First-principles data

With LDA, we obtain for Hf2CN4 (P-3m1) a mean atomic volume of 12 Å³ per atom.

With HSE06, we obtain for AgNaSn2Cl6 (R3) a calculated band-gap energy of 4.3 eV.

Calculations on orthorhombic TaCuAl intermetallic (Imma) with EAM (force field) (remark: doubtful: it relaxed to a cell whose proportions differ from the given one's by over 8%; without LO-TO splitting) yield a top zone-centre optical mode of 445 cm^-1.

Calculations on orthorhombic Sc2Se2Te (Immm) with r2SCAN yield a directional harmonic mean hole mass ⟨1/m_h*⟩⁻¹ of 0.256 m_0.

Calculations on rhombohedral nickel carbide (R-3c) with SevenNet-l3i5 (machine-learned potential) yield a lowest zone-centre optic mode frequency (negative when imaginary) of 121.3 cm^-1.

Calculations on YAg2Zn2 (I4/mmm) (+1.2% biaxial strain in the (110) plane) with r2SCAN yield a lowest zone-centre optic mode frequency (negative when imaginary) of 89.73 cm^-1.

Calculations on hexagonal MgPdGa intermetallic (P-6m2) with BEEF-vdW yield a lowest zone-centre optic mode frequency (negative when imaginary) of 70.14 cm^-1.

Calculations on VIrCo (P63/mmc) with PBEsol+SOC yield an electronic density of states near the Fermi level (within about 0.2 eV) of 0.736 states/eV per atom.

With MS-PBEl, we obtain for Ga2Al2N3As (Cmm2) (on the lattice of Ga2Al2N3P) a calculated band-gap energy of 0.0 eV.

With GW (G₀W₀@r²SCAN), we obtain for trigonal YInW2O8 (yttrium indium tungsten oxide) (P-3m1) a calculated lowest direct band-gap energy E_dir of 6.904 eV.

Calculations on wolframite-type indium niobate with SevenNet-l3i5+D3(BJ) (machine-learned potential) yield a mean atomic volume of 12 Å³ per atom. Experimentally, it has a volume of 11.96 Å³/atom (diffraction).

Calculations on tetragonal Ba2BeN2 (barium beryllium nitride) (I4/mmm) with mBEEF yield a calculated band-gap energy of 1.4 eV.

Calculations on tetragonal SrAgO2 (strontium silver oxide) (P4/mmm) with r2SCAN (remark: without LO-TO splitting) yield a top zone-centre optical mode of 561 cm^-1.

With PBEsol, we obtain for orthorhombic ordered AgGe0.5Si0.5Te2 (Fmm2) a compression modulus of 39 GPa.

With WC, we obtain for wurtzite indium phosphide (P6_3mc) (-2.4% biaxial strain in the (11-20) plane) a mean atomic volume of 25 Å³ per atom. As measured, unstrained InP (F-43m) has a volume of 25.27 Å³/atom (diffraction).

With HSE06, we obtain for monoclinic ordered PbS0.25Se0.5Te0.25 (P2/m) (-1.6% biaxial strain in the (001) plane) a calculated lowest direct band-gap energy E_dir of 0.511 eV.

With PBEsol, we obtain for orthorhombic V5Ir intermetallic (Cmmm) (remark: without LO-TO splitting) a top zone-centre optical mode of 312 cm^-1.

With PBEsol, we obtain for LuZnPO (R-3m) a mean atomic volume of 15 Å³ per atom.

Calculations on orthorhombic TaWRe2P4 (tantalum tungsten rhenium phosphide) (Fmm2) with r2SCAN yield an electronic density of states near the Fermi level (within about 0.2 eV) of 0.427 states/eV per atom.

Calculations on trigonal ordered ZrSSe0.5Te0.5 (P3m1) with r²SCAN+rVV10 yield a lattice parameter a of 3.776 Å, a unit cell dimension c of 12.41 Å, a mass per unit volume of 4.913 g cm⁻³ and an average nearest-neighbor distance ⟨d_NN⟩ of 2.642 Å.

With rVV10, we obtain for stibnite (antimony trisulfide) a formation enthalpy of -0.4 eV atom⁻¹. In the lab, it shows a formation enthalpy of -36 kcal/mol (298 K).

With PET-OMAD-S (machine-learned potential), we obtain for monoclinic ordered Mg0.25Zn0.75S0.5Te0.5 (Pm) (remark: without LO-TO splitting) a top zone-centre optical mode of 367 cm^-1.

Calculations on 27R-silicon carbide (+1.6% biaxial strain in the (0001) plane, other dimensions held) with vdW-DF2 yield a calculated lowest direct band-gap energy E_dir of 3.625 eV. Experiment gives unstrained SiC (cubic, F-43m) a smallest direct gap of 6.0 eV (300 K).

With TM, we obtain for rhombohedral PdB4 (palladium boride) (R-3m) a formation enthalpy of 0.1 eV atom⁻¹.